Relaxed structures from a DFT study of Pd on Hf's site in HfSiO4 (I41/amd)

They can include metastable forms and reference structures, such as a clean host or a free molecule. Learned potentials proposed many of the starting structures, and made any amorphous part.

A periodic cell (Hf15O64PdSi16), relaxed in DD-RSH-CAM with forces of up to 0.21 eV/Å left:
96
Lattice="6.5812 -6.5812 5.9708 6.5812 6.5812 5.9708 -6.5812 -6.5812 5.9708" pbc="T T T"
O -1.205 -1.649 2.645
O 1.204 -1.649 2.645
Si 0 -1.649 3.715
Hf 3.297 1.64 3.735
O 3.328 -2.853 4.155
O 3.328 -0.445 4.155
O 0 -2.848 4.798
O 0 -0.45 4.799
Hf 0 -4.919 5.244
Si 3.371 -1.649 5.237
O -4.497 -4.94 5.638
O 4.497 -4.941 5.638
O 4.497 1.642 5.638
O -2.088 -4.935 5.651
O 2.088 -4.935 5.651
O 2.089 1.637 5.651
O 2.123 -1.649 6.291
O 4.541 -1.649 6.356
Si -3.299 -4.938 6.72
Si 3.3 -4.938 6.72
Hf 0.001 -1.649 6.689
Si 3.3 1.64 6.72
Hf 6.582 4.933 6.704
O 0 -6.123 7.149
O 6.581 -6.071 7.138
O 0 -3.716 7.117
O 6.581 2.774 7.139
O 6.582 -3.637 7.179
Pd 6.583 -1.65 7.2
O 6.583 0.338 7.179
O -3.298 -6.142 7.798
O 3.298 -6.142 7.798
O -3.3 -3.731 7.792
O 3.3 -3.731 7.792
O 3.301 0.433 7.792
O 3.299 2.843 7.798
Hf -3.277 -8.23 8.215
Hf 3.277 -8.23 8.214
Si 0 -4.91 8.211
Si 6.582 -4.891 8.233
Hf 3.235 -1.649 8.188
Si 6.582 1.593 8.233
O -1.203 -8.23 8.602
O 1.203 -8.231 8.602
O -1.195 -1.649 8.616
O 1.195 -1.649 8.616
O 5.387 -1.649 8.697
O 7.776 -1.65 8.699
O -1.217 -4.87 9.264
O 1.217 -4.87 9.264
O 5.377 -4.911 9.306
O 7.786 -4.911 9.307
O 5.377 1.613 9.306
O 7.786 1.614 9.306
Si 0 -8.231 9.715
Hf 3.284 -4.941 9.706
Si 0.001 -1.649 9.713
Hf 3.283 1.643 9.707
Hf 9.88 1.644 9.707
Si 6.581 -1.649 9.828
O 3.253 -9.434 10.126
O 3.253 -7.027 10.126
O 3.306 -2.847 10.113
O 9.858 -2.847 10.113
O 3.306 -0.451 10.112
O 9.857 -0.451 10.113
O 0 -9.539 10.603
O 0 -6.922 10.601
O 0 -2.851 10.789
O 6.581 -2.866 10.829
O 0 -0.448 10.789
O 6.581 -0.432 10.829
Hf 0 -11.463 11.163
Si 3.209 -8.23 11.208
Hf 0.001 -4.998 11.164
Hf 6.581 -4.96 11.215
Si 3.291 -1.649 11.197
Si 9.872 -1.649 11.198
O 2.085 -4.939 11.608
O 4.493 -4.945 11.622
O 2.039 -8.23 12.327
O 4.457 -8.23 12.263
O 2.084 -1.649 12.267
O 4.498 -1.649 12.269
O 8.664 -1.649 12.268
O 11.079 -1.649 12.267
Si 3.282 -4.942 12.691
Hf 6.581 -1.65 12.763
O 6.581 -6.164 13.088
O 6.581 -3.757 13.119
O 3.281 -6.148 13.763
O 3.282 -3.738 13.769
Hf 3.347 -8.23 14.16
Si 6.581 -4.969 14.182
O 5.364 -5.008 15.235
O 7.798 -5.008 15.235

A periodic cell (Hf15O64PdSi16, charge -1, net moment 1 μB), relaxed in DD-RSH-CAM with forces of up to 0.17 eV/Å left:
96
Lattice="6.5812 -6.5812 5.9708 6.5812 6.5812 5.9708 -6.5812 -6.5812 5.9708" pbc="T T T"
O -1.205 -1.648 2.637
O 1.199 -1.647 2.637
Si -0.003 -1.647 3.712
Hf 3.294 1.647 3.727
O 3.292 -2.85 4.137
O 3.293 -0.444 4.137
O -0.004 -2.856 4.779
O -0.004 -0.438 4.779
Hf -0.002 -4.933 5.229
Si 3.306 -1.647 5.226
O -4.496 -4.928 5.63
O -2.089 -4.933 5.639
O 2.083 -4.934 5.64
O 4.491 -4.928 5.631
O 2.083 1.639 5.64
O 4.491 1.633 5.631
O 2.06 -1.647 6.269
O 4.448 -1.647 6.345
Si -3.299 -4.933 6.71
Si 3.293 -4.933 6.71
Hf -0.002 -1.646 6.702
Si 3.293 1.639 6.71
Hf 6.578 4.935 6.702
O -0.003 -6.125 7.145
O 6.578 -6.077 7.135
O -0.003 -3.723 7.11
O 6.58 -3.651 7.126
Pd 6.581 -1.647 7.088
O 6.58 0.357 7.126
O 6.578 2.783 7.135
O -3.301 -6.14 7.783
O 3.295 -6.141 7.784
O -3.289 -3.736 7.79
O 3.282 -3.735 7.789
O 3.283 0.441 7.789
O 3.296 2.846 7.783
Hf -3.284 -8.229 8.204
Hf 3.278 -8.228 8.2
Si -0.003 -4.913 8.204
Si 6.579 -4.873 8.209
Hf 3.276 -1.647 8.183
Si 6.579 1.58 8.208
O -1.21 -8.229 8.586
O 1.204 -8.229 8.587
O -1.203 -1.648 8.617
O 1.197 -1.648 8.617
O 5.325 -1.647 8.774
O 7.832 -1.647 8.776
O -1.22 -4.876 9.257
O 1.214 -4.877 9.258
O 5.374 -4.893 9.286
O 7.783 -4.894 9.286
O 5.374 1.599 9.286
O 7.783 1.599 9.286
Si -0.004 -8.228 9.693
Hf 3.281 -4.933 9.695
Si -0.003 -1.647 9.706
Hf 3.28 1.639 9.695
Hf 9.876 1.64 9.697
Si 6.578 -1.647 9.792
O 3.283 -9.431 10.108
O 3.282 -7.026 10.108
O 3.266 -2.856 10.123
O 9.891 -2.857 10.123
O 3.266 -0.438 10.123
O 9.891 -0.437 10.123
O -0.003 -9.536 10.578
O -0.004 -6.92 10.578
O -0.002 -2.85 10.786
O 6.577 -2.859 10.839
O -0.002 -0.444 10.786
O 6.578 -0.435 10.839
Hf -0.003 -11.455 11.164
Si 3.269 -8.228 11.198
Hf -0.003 -5.002 11.165
Hf 6.579 -4.942 11.2
Si 3.277 -1.647 11.189
Si 9.88 -1.647 11.188
O 2.085 -4.948 11.601
O 4.492 -4.942 11.61
O 4.514 -8.228 12.242
O 2.125 -8.228 12.316
O 2.078 -1.647 12.27
O 4.485 -1.647 12.259
O 8.671 -1.647 12.258
O 11.08 -1.647 12.269
Si 3.283 -4.943 12.681
Hf 6.579 -1.648 12.725
O 6.578 -6.153 13.081
O 6.578 -3.75 13.116
O 3.292 -6.14 13.76
O 3.28 -3.736 13.754
Hf 3.299 -8.228 14.156
Si 6.578 -4.963 14.175
O 5.361 -4.999 15.228
O 7.795 -4.998 15.229

A periodic cell (Hf15O64PdSi16, charge -2, net moment 2 μB), relaxed in DD-RSH-CAM with forces of up to 0.13 eV/Å left:
96
Lattice="6.5812 -6.5812 5.9708 6.5812 6.5812 5.9708 -6.5812 -6.5812 5.9708" pbc="T T T"
O -1.214 -1.647 2.671
O 1.214 -1.647 2.671
Si 0 -1.647 3.731
Hf 3.297 1.65 3.731
O 3.3 -2.85 4.149
O 3.301 -0.443 4.149
O 0 -2.86 4.791
O 0 -0.433 4.792
Hf 0 -4.94 5.223
Si 3.282 -1.646 5.238
O -4.486 -4.942 5.633
O -2.083 -4.932 5.647
O 2.083 -4.932 5.646
O 4.487 -4.942 5.633
O 2.083 1.64 5.646
O 4.486 1.65 5.633
O 2.032 -1.646 6.261
O 4.414 -1.648 6.365
Si -3.292 -4.935 6.717
Si 3.293 -4.935 6.716
Pd 6.579 -1.668 6.716
Hf 0 -1.646 6.721
Si 3.293 1.642 6.716
Hf 6.582 4.933 6.712
O 0.001 -6.131 7.148
O 6.581 -3.818 7.069
O 0.001 -3.73 7.119
O 6.582 0.518 7.066
O 6.582 -6.197 7.171
O 6.582 2.901 7.172
O -3.295 -6.145 7.786
O 3.295 -6.144 7.786
O -3.286 -3.741 7.8
O 3.287 -3.741 7.8
O 3.284 0.449 7.8
O 3.295 2.852 7.786
Hf -3.287 -8.228 8.209
Hf 3.288 -8.227 8.21
Si 0 -4.921 8.212
Si 6.582 -4.95 8.196
Hf 3.335 -1.646 8.207
Si 6.582 1.65 8.192
O -1.212 -8.229 8.568
O 1.212 -8.229 8.568
O -1.206 -1.646 8.625
O 1.207 -1.646 8.625
O 5.29 -1.645 8.828
O 7.875 -1.645 8.83
O -1.22 -4.89 9.261
O 1.22 -4.89 9.261
O 5.378 -4.929 9.285
O 7.785 -4.929 9.285
O 5.378 1.634 9.283
O 7.785 1.634 9.284
Si 0 -8.223 9.656
Hf 3.285 -4.932 9.702
Si 0 -1.646 9.702
Si 6.582 -1.646 9.746
Hf 3.287 1.639 9.702
Hf 9.876 1.639 9.701
O 3.281 -9.431 10.12
O 3.281 -7.024 10.12
O 3.248 -2.865 10.141
O 9.916 -2.865 10.141
O 3.247 -0.426 10.141
O 9.917 -0.426 10.141
O 0 -9.511 10.584
O 0 -6.927 10.566
O 0 -2.852 10.779
O 6.582 -2.858 10.835
O 0 -0.439 10.778
O 6.581 -0.435 10.836
Hf 0 -11.476 11.196
Si 3.3 -8.228 11.209
Hf 0.001 -4.98 11.197
Hf 6.581 -4.933 11.195
Si 3.276 -1.646 11.191
Si 9.887 -1.646 11.192
O 2.096 -4.931 11.604
O 4.499 -4.941 11.618
O 4.549 -8.227 12.232
O 2.167 -8.229 12.336
O 2.085 -1.646 12.283
O 4.485 -1.646 12.256
O 8.678 -1.646 12.257
O 11.078 -1.646 12.283
Si 3.289 -4.939 12.687
Hf 6.581 -1.645 12.687
O 6.582 -6.142 13.092
O 6.582 -3.742 13.118
O 3.297 -6.132 13.77
O 3.287 -3.729 13.757
Hf 3.247 -8.227 14.177
Si 6.582 -4.95 14.183
O 5.363 -4.976 15.235
O 7.8 -4.976 15.235

A periodic cell (Hf15O64PdSi16, charge -3, net moment 1 μB), relaxed in DD-RSH-CAM with forces of up to 0.12 eV/Å left:
96
Lattice="6.5812 -6.5812 5.9708 6.5812 6.5812 5.9708 -6.5812 -6.5812 5.9708" pbc="T T T"
O -1.218 -1.639 2.68
O 1.219 -1.639 2.681
Si 0 -1.639 3.733
Hf 3.299 1.66 3.732
O 3.288 -2.843 4.138
O 3.288 -0.435 4.138
O 0 -2.857 4.786
O 0 -0.421 4.786
Hf -0.001 -4.934 5.229
Si 3.251 -1.639 5.23
O -4.485 -4.931 5.632
O 4.485 -4.931 5.632
O 4.485 1.653 5.632
O -2.083 -4.923 5.654
O 2.084 -4.923 5.653
O 2.084 1.644 5.653
O 1.992 -1.639 6.236
O 4.357 -1.639 6.36
Si -3.296 -4.924 6.718
Si 3.296 -4.924 6.718
Hf -0.001 -1.639 6.726
Pd 6.582 -1.638 6.711
Si 3.297 1.646 6.718
Hf 6.582 4.942 6.711
O 6.581 -3.867 7.076
O 0.001 -3.726 7.117
O 6.581 0.589 7.076
O 6.581 -6.232 7.202
O 0.001 -6.123 7.155
O 6.582 2.954 7.202
O -3.297 -6.137 7.783
O 3.297 -6.136 7.783
O -3.291 -3.735 7.803
O 3.291 -3.735 7.803
O 3.291 0.457 7.803
O 3.297 2.858 7.783
Hf -3.287 -8.221 8.204
Hf 3.288 -8.221 8.206
Si 6.582 -4.971 8.206
Si 0 -4.911 8.218
Hf 3.356 -1.639 8.2
Si 6.582 1.693 8.207
O -1.215 -8.221 8.556
O 1.215 -8.221 8.556
O -1.208 -1.639 8.626
O 1.208 -1.64 8.626
O 5.233 -1.639 8.929
O 7.931 -1.639 8.929
O -1.229 -4.861 9.251
O 1.23 -4.861 9.251
O 5.377 -4.933 9.297
O 7.786 -4.933 9.298
O 5.377 1.656 9.297
O 7.786 1.655 9.298
Si 0 -8.22 9.656
Hf 3.283 -4.921 9.705
Si 0 -1.639 9.703
Si 6.582 -1.639 9.749
Hf 3.283 1.643 9.704
Hf 9.88 1.643 9.702
O 3.293 -9.425 10.109
O 3.294 -7.016 10.109
O 3.224 -2.869 10.155
O 9.94 -2.868 10.155
O 3.223 -0.41 10.155
O 9.94 -0.41 10.155
O 0 -9.571 10.475
O 0 -6.87 10.474
O 6.582 -2.855 10.848
O 0 -2.847 10.78
O 0 -0.431 10.78
O 6.582 -0.423 10.848
Hf 0.001 -11.448 11.208
Si 3.33 -8.22 11.2
Hf 0.001 -4.993 11.209
Hf 6.581 -4.926 11.201
Si 3.272 -1.639 11.189
Si 9.891 -1.639 11.189
O 2.096 -4.929 11.603
O 4.498 -4.937 11.625
O 4.59 -8.22 12.206
O 2.225 -8.22 12.33
O 2.087 -1.639 12.288
O 4.484 -1.639 12.251
O 8.679 -1.639 12.252
O 11.076 -1.639 12.289
Si 3.285 -4.935 12.689
Hf 6.581 -1.639 12.686
O 6.582 -6.133 13.088
O 6.582 -3.737 13.126
O 3.291 -6.125 13.774
O 3.284 -3.723 13.754
Hf 3.226 -8.22 14.169
Si 6.582 -4.948 14.189
O 5.352 -4.998 15.222
O 7.811 -4.998 15.222

A periodic cell (Hf15O64PdSi16, charge -4), relaxed in DD-RSH-CAM with forces of up to 0.21 eV/Å left:
96
Lattice="6.5812 -6.5812 5.9708 6.5812 6.5812 5.9708 -6.5812 -6.5812 5.9708" pbc="T T T"
O -1.229 -1.639 2.698
O 1.23 -1.639 2.698
Si 0 -1.639 3.737
Hf 3.303 1.67 3.735
O 3.277 -2.848 4.149
O 3.278 -0.43 4.149
O 0.001 -2.86 4.784
O 0.001 -0.418 4.784
Si 3.229 -1.639 5.233
Hf -0.001 -4.93 5.251
O -4.482 -4.949 5.632
O 4.482 -4.949 5.632
O 4.482 1.669 5.631
O -2.084 -4.92 5.672
O 2.085 -4.92 5.671
O 2.086 1.641 5.671
Pd 6.583 -1.632 6.106
O 1.971 -1.64 6.232
O 4.329 -1.638 6.359
Si -3.302 -4.923 6.727
Si 3.302 -4.923 6.726
Hf 0 -1.641 6.74
Si 3.302 1.644 6.727
Hf 6.582 4.943 6.728
O 6.581 -3.908 7.076
O 0.001 -3.729 7.102
O 6.582 0.631 7.076
O 0.001 -6.117 7.187
O 6.582 -6.267 7.262
O 6.582 2.991 7.261
O -3.293 -6.131 7.795
O 3.293 -6.131 7.795
O -3.33 -3.728 7.802
O 3.33 -3.728 7.802
O 3.328 0.45 7.803
O 3.294 2.853 7.794
Hf -3.265 -8.22 8.23
Hf 3.266 -8.22 8.232
Si 6.582 -4.98 8.226
Si 0 -4.892 8.242
Hf 3.389 -1.64 8.198
Si 6.582 1.703 8.225
O -1.214 -8.223 8.626
O 1.214 -8.223 8.626
O -1.212 -1.64 8.645
O 1.213 -1.64 8.644
O 5.262 -1.639 8.883
O 7.901 -1.639 8.884
O -1.264 -4.729 9.217
O 1.265 -4.73 9.217
O 5.377 -4.929 9.317
O 7.786 -4.928 9.317
O 5.378 1.65 9.317
O 7.785 1.65 9.317
Hf 3.279 -4.912 9.707
Si 0 -1.64 9.714
Si 6.582 -1.639 9.748
Hf 3.28 1.633 9.709
Hf 9.884 1.633 9.708
Si 0 -8.219 9.804
O 3.305 -9.43 10.12
O 3.304 -7.011 10.12
O -0.001 -9.805 10.21
O -0.001 -6.63 10.196
O 3.267 -2.865 10.172
O 9.896 -2.865 10.172
O 3.267 -0.414 10.171
O 9.896 -0.414 10.171
O 0 -2.838 10.806
O 0 -0.441 10.806
O 6.582 -2.848 10.859
O 6.582 -0.431 10.859
Hf 0 -11.477 11.224
Si 3.353 -8.221 11.203
Hf 0 -4.963 11.224
Hf 6.581 -4.93 11.219
Si 3.291 -1.639 11.208
Si 9.872 -1.639 11.208
O 2.1 -4.912 11.602
O 4.496 -4.94 11.643
O 4.611 -8.221 12.203
O 2.254 -8.219 12.33
O 2.099 -1.639 12.296
O 4.495 -1.639 12.285
O 8.669 -1.639 12.286
O 11.063 -1.639 12.297
Si 3.279 -4.938 12.697
Hf 6.581 -1.64 12.764
O 6.582 -6.133 13.073
O 6.582 -3.745 13.155
O 3.253 -6.131 13.774
O 3.287 -3.729 13.765
Hf 3.194 -8.221 14.168
Si 6.582 -4.97 14.211
O 5.318 -5.125 15.188
O 7.845 -5.124 15.188

A periodic cell (Hf15O64PdSi16, charge -2), relaxed in DD-RSH-CAM with forces of up to 0.26 eV/Å left:
96
Lattice="6.5812 -6.5812 5.9708 6.5812 6.5812 5.9708 -6.5812 -6.5812 5.9708" pbc="T T T"
O -1.217 -1.647 2.686
O 1.218 -1.647 2.686
Si 0 -1.646 3.74
Hf 3.3 1.653 3.734
O 3.347 -2.849 4.161
O 3.347 -0.443 4.161
O 0 -2.853 4.809
O 0 -0.44 4.809
Hf 0 -4.947 5.226
Si 3.361 -1.646 5.251
O -4.489 -4.946 5.635
O -2.088 -4.931 5.649
O 2.088 -4.93 5.649
O 4.49 -4.946 5.635
O 2.088 1.637 5.649
O 4.49 1.653 5.635
O 2.117 -1.646 6.283
O 4.537 -1.646 6.37
Pd 6.581 -1.646 6.563
Si -3.298 -4.934 6.719
Si 3.298 -4.934 6.719
Hf 0 -1.646 6.719
Si 3.298 1.642 6.72
Hf 6.581 4.935 6.716
O 0 -6.123 7.146
O 6.582 -3.807 7.059
O 0 -3.724 7.116
O 6.582 0.514 7.059
O 6.582 -6.19 7.175
O 6.582 2.897 7.175
O -3.297 -6.142 7.793
O 3.298 -6.142 7.792
O -3.303 -3.738 7.799
O 3.304 -3.738 7.798
O 3.304 0.445 7.799
O 3.297 2.85 7.792
Hf -3.281 -8.228 8.211
Hf 3.281 -8.228 8.21
Si 0 -4.913 8.21
Si 6.582 -4.934 8.192
Hf 3.354 -1.647 8.229
Si 6.582 1.641 8.192
O -1.213 -8.228 8.545
O 1.214 -8.228 8.545
O -1.203 -1.646 8.613
O 1.204 -1.646 8.614
O 5.257 -1.646 8.887
O 7.906 -1.646 8.887
O -1.222 -4.868 9.255
O 1.223 -4.868 9.255
O 5.379 -4.927 9.288
O 7.784 -4.927 9.288
O 5.379 1.635 9.288
O 7.784 1.635 9.288
Si 0 -8.228 9.628
Hf 3.282 -4.929 9.704
Si 0 -1.646 9.696
Si 6.581 -1.646 9.744
Hf 3.282 1.636 9.704
Hf 9.881 1.636 9.705
O 3.235 -9.431 10.131
O 3.235 -7.024 10.131
O 3.224 -2.866 10.147
O 9.939 -2.866 10.147
O 3.224 -0.426 10.147
O 9.939 -0.426 10.147
O 0.001 -9.556 10.497
O 0 -6.899 10.496
O 6.581 -2.859 10.84
O 0 -2.848 10.779
O 0 -0.444 10.779
O 6.582 -0.433 10.84
Hf 0.001 -11.485 11.189
Si 3.221 -8.227 11.222
Hf 0 -4.969 11.189
Hf 6.582 -4.927 11.197
Si 3.266 -1.646 11.196
Si 9.897 -1.646 11.196
O 2.092 -4.928 11.605
O 4.494 -4.944 11.619
O 2.045 -8.227 12.341
O 4.464 -8.227 12.254
O 2.08 -1.646 12.292
O 4.478 -1.646 12.254
O 8.685 -1.646 12.254
O 11.083 -1.646 12.293
Si 3.284 -4.94 12.69
Hf 6.582 -1.646 12.675
O 6.582 -6.15 13.087
O 6.582 -3.75 13.116
O 3.278 -6.136 13.769
O 3.284 -3.731 13.763
Hf 3.228 -8.227 14.2
Si 6.582 -4.96 14.181
O 5.359 -5.005 15.225
O 7.804 -5.005 15.225
